Calculated properties

Na2MnSiO4 (Pc) by r²SCAN+U -> calculated E_gap 3.03 eV
Pd6AuBi (Fm-3m) by hybrid DFT (HSE06) -> calculated E_gap 0.00 eV
cesium hexafluorobismuthate (P3m1, #156) by PBE0 -> calculated E_gap 6.62 eV
RbCsTe (P4/nmm, #129) by DFT (PBE) -> calculated E_gap 1.73 eV
chalcopyrite magnesium silicon arsenide by an optimally tuned hybrid with spin-orbit coupling -> calculated E_gap 1.97 eV; vs experimental value: optical gap = 1.83 eV (at an unstated temperature)
PbTl2Sb2O5 (Imm2, #44) by hybrid DFT (HSE06) -> calculated E_gap 1.62 eV
silver diphosphide (P21/c, #14) by hybrid DFT (HSE06) -> calculated E_gap 1.25 eV
Gd2CaNa2O5 (Cmcm, #63) by DFT (PBE) -> calculated E_gap 2.98 eV